Q: What does PBE give for Li2MnS2 (Ibam)?
A: The average volume per atom is 16.7 Å3/atom.

Experiment gives As2O3 (P21/c) a volume of 16.56 Å³/atom (diffraction).
Task: estimate the r²SCAN+D4 result for claudetite (As2O3) (P21/c).
Answer: average volume per atom 15.5 Å3/atom

Q: What does r²SCAN+U give for rhombohedral NiLiF3 (R3c, No. 161)?
A: The average volume per atom is 10.0 Å3/atom.

When Nd3NbO7 (Cmcm) is measured, the volume is 14.20 Å³/atom (diffraction).
Q: What does HSE06 give for Nd3NbO7 (Cmcm)?
A: The average volume per atom is 14.3 Å3/atom.

Task: estimate the r²SCANh result for tetragonal ZnCN2 (zinc cyanamide) (I-42d, No. 122).
Answer: average volume per atom 7.6 Å3/atom

Q: What does PBE give for orthorhombic Os3ErSi2 (Imma, No. 74)?
A: The average volume per atom is 16.2 Å3/atom.

Q: What does r²SCAN give for tetragonal Sn2Ir2SrBa (P4/nmm, No. 129)?
A: The average volume per atom is 27.3 Å3/atom.

In experiments on RbFeF4 (Pbcm), the volume is 15.10 Å³/atom (diffraction).
Q: What does r²SCAN+U give for tetragonal RbFeF4 (rubidium tetrafluoroferrate(III)) (P4/mbm, No. 127)?
A: The average volume per atom is 15.4 Å3/atom.

Q: What does r²SCAN give for tetragonal Al3Pd2Ti (P4/mmm, No. 123)?
A: The average volume per atom is 14.8 Å3/atom.

Q: What does PBE give for cubic Ni2Gd (Fd-3m, No. 227)?
A: The average volume per atom is 15.6 Å3/atom.

Task: estimate the r²SCAN result for cubic PtKAs (P213, No. 198).
Answer: average volume per atom 24.9 Å3/atom

Task: estimate the PBE result for LaIr (Pm-3m).
Answer: average volume per atom 23.3 Å3/atom

Task: estimate the r²SCAN result for orthorhombic Pt2Mg5Gd (Immm, No. 71).
Answer: average volume per atom 21.0 Å3/atom

As measured, PbI2 (R-3m) has a volume of 41.84 Å³/atom (diffraction).
Task: estimate the r²SCAN+rVV10 result for rhombohedral PbI2 (lead iodide) (R-3, No. 148).
Answer: average volume per atom 43.9 Å3/atom

Q: What does PBE give for orthorhombic Ta3CuS6 (Cmc21, No. 36) (without spin polarization)?
A: The average volume per atom is 19.2 Å3/atom.

Task: estimate the r²SCAN+rVV10 result for hexagonal In3Cs2As (P6/mmm, No. 191).
Answer: average volume per atom 39.2 Å3/atom

Q: What does PBE give for Li2(N3)Cl (Pmc21)?
A: The average volume per atom is 19.9 Å3/atom.

Q: What does r²SCAN give for orthorhombic Co2Ca2GeC (Immm, No. 71)?
A: The average volume per atom is 17.3 Å3/atom.

Q: What does r²SCAN give for tetragonal GaCoNi2 (I4/mmm, No. 139)?
A: The average volume per atom is 11.2 Å3/atom.

Q: What does r²SCAN+D4 give for monoclinic PtBrCl (Cm, No. 8)?
A: The average volume per atom is 25.9 Å3/atom.

Task: estimate the HSEsol result for triclinic Cu2BH3S4 (P1, No. 1).
Answer: average volume per atom 13.1 Å3/atom

In experiments on LiAlO2 (P41212), the volume is 10.52 Å³/atom (diffraction).
Q: What does r²SCANh give for delta-lithium aluminate?
A: The average volume per atom is 7.7 Å3/atom.

Q: What does r²SCAN give for monoclinic V2CuNaO6 (C2/c, No. 15)?
A: The average volume per atom is 13.3 Å3/atom.

Q: What does r²SCAN give for SnSc2C MAX phase?
A: The average volume per atom is 18.3 Å3/atom.

Experiment gives NaGaO2 (Pna21) a volume of 13.12 Å³/atom (diffraction).
Task: estimate the r²SCAN result for cubic NaGaO2 (sodium gallate) (Fd-3m, No. 227).
Answer: average volume per atom 10.0 Å3/atom

Task: estimate the r²SCAN result for orthorhombic AuMgRbSe2 (Cmme, No. 67).
Answer: average volume per atom 28.6 Å3/atom

Task: estimate the r²SCAN+rVV10 result for TlGeAsTe (Pmn21).
Answer: average volume per atom 28.9 Å3/atom

Q: What does r²SCAN give for trigonal Li3C2N3O (P3m1, No. 156)?
A: The average volume per atom is 11.4 Å3/atom.

Q: What does r²SCAN give for LuCo2PH (Cmcm)?
A: The average volume per atom is 11.2 Å3/atom.

Task: estimate the r²SCAN+U result for Ac3BiFe4O12 (Pm).
Answer: average volume per atom 12.7 Å3/atom

Task: estimate the r²SCAN result for monoclinic Ba(NH2)2 (barium amide) (C2/m, No. 12).
Answer: average volume per atom 12.3 Å3/atom

Q: What does PBE give for cubic Ga12NiY4 (Im-3m, No. 229)?
A: The average volume per atom is 18.7 Å3/atom.